1. Cd4Zn3S5Te2 (R3m), at 4.5 GPa: DFT-PBEsol volume per atom 23.0 A^3/atom
2. BaZr2As2 (I4/mmm, no. 139): DFT-r2SCAN volume per atom 26.8 A^3/atom
3. zinc-blende ZnSe (F-43m), at 0.5 GPa: DFT-HSE06 volume per atom 23.0 A^3/atom; vs experimental value: ZnSe (F-43m) at ambient pressure: volume 22.76 Å³/atom (diffraction)
4. MgTaIr2 (Pmmm, no. 47): DFT-HSE06 volume per atom 15.5 A^3/atom